Formula & Space group & Case & Theory & Remark & Result & expt. \\
\hline
Mo2Co & I4/mcm & - & PBEsol & - & density of states within about 0.2 eV of the Fermi level 1.057 states/eV per atom; Drude plasma energy (mean over directions) 4.212 eV; Drude plasma energy (along c) 4.622 eV; resistivity times mean free path, ρλ (mean over directions) 8.279 10⁻¹⁶ Ω m²; resistivity times mean free path, ρλ (in the basal plane) 9.377 10⁻¹⁶ Ω m²; resistivity times mean free path, ρλ (along c) 6.707 10⁻¹⁶ Ω m² & - \\
Ni₂Ge (nickel germanide) & P6₃/mmc, no. 194 & - & WC & - & density of states within about 0.2 eV of the Fermi level 0.611 states/eV per atom & - \\
cubic double perovskite Sr₂CrReO₆ & - & - & LDA (VWN) & doubtful & density of states within about 0.2 eV of the Fermi level 0.241 states/eV per atom; spin polarisation near the Fermi level -97.71 %; largest spin moment on one atom 1.983 μB & - \\
Fe₄Co intermetallic & R3̄m, no. 166 & - & LDA & doubtful & density of states within about 0.2 eV of the Fermi level 1.621 states/eV per atom & - \\
TiPtSe4 & P2/m & - & vdW-DF-cx & doubtful & density of states within about 0.2 eV of the Fermi level 0.220 states/eV per atom & - \\
ZrTaC₂ (zirconium tantalum carbide) & R3̄m, no. 166 & - & RPBE & - & density of states within about 0.2 eV of the Fermi level 0.282 states/eV per atom; mean Fermi velocity 7.324 10⁵ m/s & - \\
PbSi₃C₂Ge₂ & Cmm2, no. 35 & at 5 GPa & LDA & - & density of states within about 0.2 eV of the Fermi level 0.257 states/eV per atom & - \\
Zr4NbN5 & Immm & - & PBE & - & density of states within about 0.2 eV of the Fermi level 0.373 states/eV per atom & - \\
TaWCo₄ intermetallic & F4̄3m, no. 216 & in the ferromagnetic phase & LDA & - & density of states within about 0.2 eV of the Fermi level 1.729 states/eV per atom; largest spin moment on one atom 0.000 μB & - \\
AgNiAsBr & R3m, no. 160 & at 4.5 GPa & PBE+SOC & - & density of states within about 0.2 eV of the Fermi level 0.616 states/eV per atom; mean Fermi velocity 3.435 10⁵ m/s & - \\
1T-PtSe₂ & P3̄m1, no. 164 & -2% uniaxial strain parallel to [11̄00] & PBE+D3(BJ) & - & density of states within about 0.2 eV of the Fermi level 0.240 states/eV per atom; energy relative to the unstrained cell 3.348 meV/atom; uniaxial stress, positive in tension -2.653 GPa & - \\
L10 TiGa & P4/mmm, no. 123 & under biaxial strain of +1.6% in the (001) plane & PBEsol & - & density of states within about 0.2 eV of the Fermi level 0.718 states/eV per atom; mean Fermi velocity 4.164 10⁵ m/s; energy relative to the unstrained cell 4.796 meV/atom; mean in-plane stress, positive in tension 3.092 GPa & - \\
CaLu₂ZrCu₄ intermetallic & R3̄m, no. 166 & +0.75% uniaxial strain parallel to [0001] & PBE & - & density of states within about 0.2 eV of the Fermi level 0.762 states/eV per atom; energy relative to the unstrained cell 0.145 meV/atom; uniaxial stress, positive in tension 0.514 GPa & - \\
Ni2CuSn & Ama2 & +1% biaxial strain in the (001) plane & LDA (VWN) & - & density of states within about 0.2 eV of the Fermi level 0.592 states/eV per atom & - \\
CoPt2Cu & R3m & - & PBEsol & - & density of states within about 0.2 eV of the Fermi level 0.857 states/eV per atom; mean Fermi velocity 4.096 10⁵ m/s; spin polarisation near the Fermi level -50.15 %; largest spin moment on one atom 1.828 μB; Drude plasma energy (mean over directions) 6.484 eV; Drude plasma energy (in the basal plane) 7.148 eV & - \\
MnO₂ (manganese oxide) & Pnnm, no. 58 & +2% uniaxial strain parallel to [001] & PBEsol & - & density of states within about 0.2 eV of the Fermi level 0.207 states/eV per atom; largest spin moment on one atom 2.465 μB; energy relative to the unstrained cell 3.727 meV/atom; uniaxial stress, positive in tension 7.134 GPa & unstrained MnO2 (rutile, P42/mnm): ordered moment 2.34 μB (for Mn, neutron scattering) \\
CdGaGeH & P3m1, no. 156 & - & PBEsol & - & density of states within about 0.2 eV of the Fermi level 0.252 states/eV per atom; mean Fermi velocity 9.323 10⁵ m/s & - \\
PdCd₃ intermetallic & Pm3̄m, no. 221 & in the unit cell of PdAu₃ & r2SCAN & doubtful & density of states within about 0.2 eV of the Fermi level 0.281 states/eV per atom & - \\
HfNbC2 & P4/mmm & +1.5% biaxial strain in the (001) plane & PBE & - & density of states within about 0.2 eV of the Fermi level 0.299 states/eV per atom; mean Fermi velocity 7.113 10⁵ m/s; energy relative to the unstrained cell 10.52 meV/atom; mean in-plane stress, positive in tension 9.072 GPa & - \\
FePd₃ intermetallic & Pmmm, no. 47 & in the unit cell of FeCo₃ & PBEsol & - & density of states within about 0.2 eV of the Fermi level 0.921 states/eV per atom; mean Fermi velocity 3.806 10⁵ m/s; spin polarisation near the Fermi level 14.07 %; largest spin moment on one atom 2.462 μB & FePd3 (Pm-3m): ordered moment 3 μB (for Fe, a preliminary value, reduced to 0 K, by neutron diffraction, on an ordered as-cast sample) \\
Ba₂PdO₃ (barium palladium oxide) & Immm, no. 71 & under biaxial strain of -1.5% in the (001) plane & LDA & - & density of states within about 0.2 eV of the Fermi level 0.154 states/eV per atom; energy relative to the unstrained cell 5.989 meV/atom; mean in-plane stress, positive in tension -3.994 GPa & - \\
TiWCo6 & P4/mmm & - & PBEsol & - & density of states within about 0.2 eV of the Fermi level 0.989 states/eV per atom & - \\
hexagonal WC & P-6m2 & -2% biaxial strain in the (0001) plane & r2SCAN & - & density of states within about 0.2 eV of the Fermi level 0.141 states/eV per atom & - \\
MnNi₆Al intermetallic & P4/mmm, no. 123 & - & PBE & - & density of states within about 0.2 eV of the Fermi level 0.895 states/eV per atom; spin polarisation near the Fermi level -31.97 %; largest spin moment on one atom 3.186 μB & - \\
gamma′-NbCo₃ & - & - & PBEsol & - & density of states within about 0.2 eV of the Fermi level 0.989 states/eV per atom; mean Fermi velocity 2.668 10⁵ m/s & - \\
AgAlTe2 & R-3m & - & PBEsol & - & density of states within about 0.2 eV of the Fermi level 0.366 states/eV per atom; mean Fermi velocity 5.246 10⁵ m/s & - \\
InAuCu & Imma & - & PBE & - & density of states within about 0.2 eV of the Fermi level 0.350 states/eV per atom & - \\
MnCoPtNi₅ intermetallic & Pmmm, no. 47 & under biaxial strain of -1.5% in the (001) plane & PBE & - & density of states within about 0.2 eV of the Fermi level 1.260 states/eV per atom; spin polarisation near the Fermi level -43.69 %; largest spin moment on one atom 3.269 μB; energy relative to the unstrained cell 5.932 meV/atom; mean in-plane stress, positive in tension -5.420 GPa & - \\
TiAuLi₂ intermetallic & P4/mmm, no. 123 & - & PBE & - & density of states within about 0.2 eV of the Fermi level 0.711 states/eV per atom; mean Fermi velocity 2.999 10⁵ m/s; spin polarisation near the Fermi level -3.81 %; largest spin moment on one atom 1.067 μB & - \\
SnZnO₂ (tin zinc oxide) & P6̄m2, no. 187 & - & PBE & - & density of states within about 0.2 eV of the Fermi level 0.193 states/eV per atom; mean Fermi velocity 5.157 10⁵ m/s & - \\
Hf₅CN₄ & R3̄m, no. 166 & under biaxial strain of +3% in the (0001) plane & WC & - & density of states within about 0.2 eV of the Fermi level 0.305 states/eV per atom & - \\
fcc Ir & Fm-3m & - & r2SCAN & - & density of states within about 0.2 eV of the Fermi level 0.882 states/eV per atom; mean Fermi velocity 8.151 10⁵ m/s; shear modulus (Hill average) 235.7 GPa; Young's modulus (Hill average) 585.9 GPa; elastic constant C11 637.4 GPa; elastic constant C12 251.6 GPa & shear modulus 209 GPa (polycrystal, 298 K), Young's modulus 524 GPa (bulk value), C11 580 GPa (single crystal, 300 K), C12 242 GPa (fcc, 298 K) \\